Calculations on monoclinic MoPt2S6 (C2/m) with rVV10 yield a calculated density of 6.128 g/cm³, a nearest-neighbor distance averaged over all atoms of 2.436 angstrom, a unit cell dimension a of 11.39 angstrom, a length of lattice vector b of 3.515 angstrom, a cell parameter along the c axis of 10.06 angstrom and an angle between the a and c axes of the conventional cell of 114.1 degrees.
Calculations on orthorhombic Al2Se3 (Pna2_1) (uniaxially strained by +1.6% along [100]) with PET-OMAD-S+D3(BJ) (machine-learned potential) yield a volume per atom of 21 Å3/atom. In the lab, unstrained Al2Se3 (Cc) shows a volume of 24.63 Å³/atom (diffraction).
Calculations on cubic Co7Ti (Fm-3m) with PBEsol yield a single-crystal elastic constant C44 of 151.4 GPa, a maximum atom-resolved spin moment of 1.387 Bohr magnetons, a magnetocrystalline anisotropy energy (MAE, easy axis positive) of 0.000 meV atom⁻¹, a magnetocrystalline anisotropy energy density (positive for an easy axis) of 0.000 MJ/m³, an orbital magnetic moment μ_L of the most magnetic species of 0.058 Bohr magnetons and a Poisson's ratio ν_H in the Hill approximation of 0.297.
Calculations on orthorhombic Al2CuIr2MnZr2 (Fmm2) (biaxially strained by +2.25% in the (100) plane) with MACE-MPA-0 (machine-learned potential) yield an energy relative to the unstrained structure of 10.93 meV atom⁻¹ and a mean in-plane stress σ_∥ (positive = tensile) of 4.684 GPa.
Calculations on zinc-blende InP (F-43m) (+2.25% shear strain between [001] and [110]) with optB86b-vdW yield a CBM effective mass of 0.04 m₀. Experimentally, unstrained InP (F-43m) has an electron mass of 0.08 m_e (300 K).
Calculations on tetragonal Mo5W2Ta (P4/mmm) with r2SCAN yield a calculated density of 13.40 g/cm³, a nearest-neighbor distance averaged over all atoms of 2.741 angstrom, a unit cell dimension a of 6.338 angstrom and a cell parameter along the c axis of 6.344 angstrom.
Calculations on orthorhombic BAl3P2As2 (Cmm2) with PBEsol yield a CBM effective mass of 0.24 m₀.
Calculations on tetragonal CO2 (P4_2/mnm) with HSE06+D3 yield an energy relative to the Pa-3 phase of 6.83 meV atom⁻¹.
Calculations on tetragonal AuCuK2I6 (I4/mmm) with LDA yield a calculated band-gap energy of 0.3 eV.
With HSE06, we obtain for CrV2MoO6 (R3) (-2.4% biaxial strain in the (0001) plane, other dimensions held) (remark: doubtful) a maximum atom-resolved spin moment of 2.593 Bohr magnetons.
Calculations on TiMo (P4/nmm) with PET-OMat-S (machine-learned potential) yield a volume per atom of 16 Å3/atom.
Calculations on Hf3Zr3S2Se10 (Cm) with HSE06+D3(BJ) yield a calculated smallest direct gap of 1.167 eV.